Computed values

BLYP run on CaRu2ZrO6 [R32] finished: theoretical bandgap = 0.00 eV
PBE0 run on GeSi3O8 [P2/m, monoclinic] finished: theoretical bandgap = 6.17 eV
HSE06 run on TiS3 [P21/m] finished: theoretical bandgap = 1.11 eV [measured: optical gap 1.07 eV (at an unstated temperature, from the photocurrent's spectrum, on interconnected ribbons)]
PBEsol run on La4PdCoO8 [C2/m, monoclinic] finished: theoretical bandgap = 0.00 eV
GW (G₀W₀@PBE) run on Zr2PtNiSn2 [R3m], -3% uniaxial strain along [1-100] finished: theoretical bandgap = 0.77 eV
LDA run on GaAlAs2 [P3m1, trigonal] finished: theoretical bandgap = 0.74 eV
GW (G₀W₀@PBE) run on YSc2InN4 [P4mm, tetragonal], pressure: 7.5 GPa finished: theoretical bandgap = 1.12 eV
HSE06 run on GeBi2Se2Te2, freestanding sheet finished: theoretical bandgap = 0.81 eV
r2SCAN run on Ba3W2O8 [R-3m, rhombohedral], at the lattice parameters of Ba3Cr2O8 finished: theoretical bandgap = 0.00 eV
HSE06@PBE run on SnSi3O8 [P3], +3% biaxial strain in the (0001) plane finished: theoretical bandgap = 5.24 eV
PBE run on Cd3HgSTe3 [Pm], +0.5% biaxial strain in the (100) plane finished: theoretical bandgap = 0.00 eV
r2SCAN+D3(BJ) run on Al2SeS [P-6m2, hexagonal], -2.4% isotropic strain within the (0001) plane finished: theoretical bandgap = 1.76 eV